First-principles data

formula	space group	case	functional	remark	cell volume per atom [Å3/atom]	experimental value
Au4In	Imma	-	HSE03	-	18.6	-
Ti4Ag3AuGa8	I4/mmm	-	MACE-MPA-0 (machine-learned potential)	-	16.2	-
CoPtPd2Si5	P3m1	uniaxial strain ε = -1.5% along [0001]	DFT-r2SCAN	-	15.2	-
BaSrH2Br4	P1	P1 chemical order, 67% hetero-pairs	DFT-r2SCAN	-	28.5	-
Fe5Ir	Cmmm	pressurized to 5 GPa	DFT-r2SCAN	-	12.1	-
UCo2	Fd-3m	-	DFT-PBEsol	-	13.1	volume 14.16 Å³/atom (diffraction)
Tl2Ga2S3Te	Pm	-	DFT-PBEsol	-	24.2	-
Ga3B2SbN3As3	P31m	-	PET-OMat-S (machine-learned potential)	-	15.3	-
Sb4MnSe8	R-3m	(0001)-plane biaxial strain: +0.8%	DFT-r2SCAN	-	26.6	-
Zr2N2Te	P-3m1	-	DFT-PBEsol	-	16.3	-
PbSnTeSe	Pmm2	-1.5% uniaxial strain along [100]	DFT-r2SCAN	-	31.6	-
CoNi4Cu4In3	P3m1	at 3 GPa	DFT-HSE06	doubtful	13.3	-
C2H8N2	P21/c	-	r2SCAN+D3(BJ)	-	6.8	volume 7.04 Å³/atom (296 K, diffraction)
Y2TiFe3Ge4	C222	-	DFT-PBEsol	-	16.5	-
In4AlN5	Cm	-	DFT-HSE06	-	14.3	-
tetragonal BaWO4	-	-	PET-OMAD-S (machine-learned potential)	-	16.5	-
PdPt4	C2/m	-	DFT-PBEsol	-	14.9	-
YHfFe2CGe2	Cm	-	DFT-PBEsol	-	14.6	-
Mg4SSe2Te	R3m	-	PET-MAD-S 1.6 (machine-learned potential)	-	27.1	-
HfZr2TaSe8	P2/m	uniaxial strain ε = +2.4% along [100]	rev-vdW-DF2	-	24.4	-
ScInPbCl6	P312	-	DFT-HSE06	-	33.1	-
C5FeO5	C2/c	pressurized to 8 GPa	MACE-MPA-0+D3(BJ) (machine-learned potential)	-	12.0	C5FeO5 (C2/c) at ambient pressure: volume 16.01 Å³/atom (diffraction)
cubic SrTiO3	Pm-3m	+2.4% biaxial strain in the (111) plane	optB88-vdW	-	12.6	unstrained SrTiO3 (Pm-3m): volume 11.85 Å³/atom (diffraction)
Mo2W5	R-3m	-	DFT-HSE06	-	15.7	-
MgTa2S4	Imm2	pressurized to 4 GPa	DFT-PBEsol	-	17.3	-
Ni2AgPt4	Imm2	-	PET-OMat-S (machine-learned potential)	-	14.7	-
W3CrB4	Imm2	uniaxial strain ε = -1.5% along [100]	DFT-r2SCAN	-	9.8	-
Pb2P2O7	C2/m	-	MACE-MPA-0 (machine-learned potential)	-	15.7	Pb2P2O7 (P-1): volume 13.86 Å³/atom (diffraction)
Co2Pt2Ni	Imm2	(001)-plane biaxial strain: -1.5%	CHGNet 0.3.0 (machine-learned potential)	-	12.8	-
Ta2NbMo6	C2/m	-	DFT-PBEsol	-	16.0	-
Bi2SbS4	Imma	+2% uniaxial strain along [100]	DFT-r2SCAN	-	26.6	-
LaPd3	P6_3/mmc	-	MACE-MPA-0 (machine-learned potential)	-	19.2	LaPd3 (Pm-3m): volume 18.98 Å³/atom (diffraction)